Formula  Space group  System  Method  E_vac − E_VBM [eV]  experiment
ordered Al0.5Ga0.5N(11-20)  P3m1, No. 156  6.3 Å film  DFT-PBE  5.82  -
Cs2SnBr2I4(110)  Imm2, No. 44  20.6 Å film  RPBE  5.72  -
ordered W0.5Mo0.5S2  Pmma, No. 51  nanosheet, 2 layers  HSE06@PBE  5.56  -
KSbS2  C2/c  (001) surface, 11.9 Å film  HSE06@PBE  5.24  -
B2NP(11-20)  R3m, No. 160  8.7 Å film  DFT-PBEsol  4.81  -
ordered Mg0.5Hg0.5S0.75Se0.25(11-20)  R3m, No. 160  10.5 Å film  DFT (r2SCAN)  6.09  -
alpha-GeSe  Pnma, No. 62  nanosheet, 1 layer  rev-vdW-DF2  4.68  GeSe (orthorhombic (GeS-type, Pnma)): ionisation energy 5.47 eV (photoemission)
monoclinic InSe  C2/m  sheet, 2 layers  DFT (LDA)  5.60  -